Computed values

- LaPt5 (#191): r2SCAN average volume per atom 18.7 Å3/atom [observed: volume = 18.42 Å³/atom (diffraction)]
- Li3Pd2Pt (#164): r2SCAN average volume per atom 12.8 Å3/atom
- NiSi6 (#164): r2SCAN average volume per atom 16.6 Å3/atom
- SiN (P63/mmc): r2SCAN+rVV10 average volume per atom 11.6 Å3/atom
- Si17N21 (#12): r2SCAN average volume per atom 11.1 Å3/atom
- Bi3TeI (R3m): rev-vdW-DF2 average volume per atom 37.6 Å3/atom
- aluminium orthovanadate (#12): r2SCAN+rVV10 average volume per atom 10.5 Å3/atom
- PtSO4 (C2/c): r2SCAN average volume per atom 14.3 Å3/atom
- Ni3RuAl4 (#229): r2SCAN average volume per atom 12.2 Å3/atom
- Zr2PtGa2 (#127): r2SCAN average volume per atom 17.8 Å3/atom
- ScCoNiSi2 (#119): PBEsol average volume per atom 13.4 Å3/atom
- caesium platinide (#164): HSE06+D3 average volume per atom 40.3 Å3/atom
- Hg2GeSe4 (#31): r2SCAN+rVV10 average volume per atom 27.2 Å3/atom [observed: Hg2GeSe4 (I-4): volume = 25.87 Å³/atom (150 K, diffraction)]
- LaYTc4Si4 (#123): r2SCAN average volume per atom 17.8 Å3/atom
- K2BeCrF6 (#139): r2SCAN+U average volume per atom 12.4 Å3/atom
- LaCo2B2C (#139), ISPIN = 1: r2SCAN average volume per atom 11.5 Å3/atom
- Ba7Ir12B12 (#166): r2SCAN average volume per atom 18.4 Å3/atom [observed: volume = 18.03 Å³/atom (diffraction)]
- CuIn (#194): r2SCAN average volume per atom 18.6 Å3/atom
- RbCuH2 (#15): r2SCAN average volume per atom 17.4 Å3/atom
- Sr2LaNbO6 (#146): r2SCAN average volume per atom 15.3 Å3/atom
- Cs2CdZrSe4 (Fddd): r2SCAN average volume per atom 38.0 Å3/atom
- LiLu2Al (P4/mmm): r2SCAN average volume per atom 22.4 Å3/atom
- bismuth thioiodide (#129): r2SCAN+rVV10 average volume per atom 32.7 Å3/atom [observed: BiSI (Pnma): volume = 29.62 Å³/atom (diffraction)]
- Ra2BaI3F3 (#129): r2SCAN average volume per atom 30.7 Å3/atom